| Compound | Symmetry | Functional | Remark | Energy of formation [eV per atom] | measured |
|---|---|---|---|---|---|
| NaCaTiBiO6 | F-43m | rMS-RPBEl | - | -1.87 | - |
| UAgP2 (uranium silver phosphide) | I4/mmm | r²SCAN | doubtful: it includes the strain energy of another functional's geometry | -0.59 | - |
| Ti3FeTe6 (titanium iron telluride) | R-3 | HSE06 | - | -0.57 | - |
| Sn-Ni compound SnNi3 | I4/mmm | r2SCAN+rVV10 | - | -0.12 | SnNi3 (P63/mmc): formation enthalpy -93.8 kJ/mol |
| Co-Ni-In compound Co2NiIn2 | R3m | r²SCAN | - | 0.16 | - |
| Sc6S (scandium sulfide) | P-31m | LDA | doubtful: it includes the strain energy of another functional's geometry | -0.52 | - |
| Hf8Ru3Pd | P4/mmm | BLYP | doubtful: it includes the strain energy of another functional's geometry | -0.47 | - |
| Zr4Te5S | C2/m | r²SCAN | - | -1.19 | - |
| Mn-Ru-Ga compound MnRu3Ga4 | P4/mmm | PET-OMat-S (machine-learned potential) | - | -0.23 | - |
| Hf-Re-Pt compound Hf2RePt | P4/mmm | r²SCAN | - | -0.83 | - |
| Ti2Ir6B | Fm-3m | LDA | doubtful: it includes the strain energy of another functional's geometry | -0.73 | - |
| Ba4SbBr5 | C2/m | r²SCAN | - | -2.30 | - |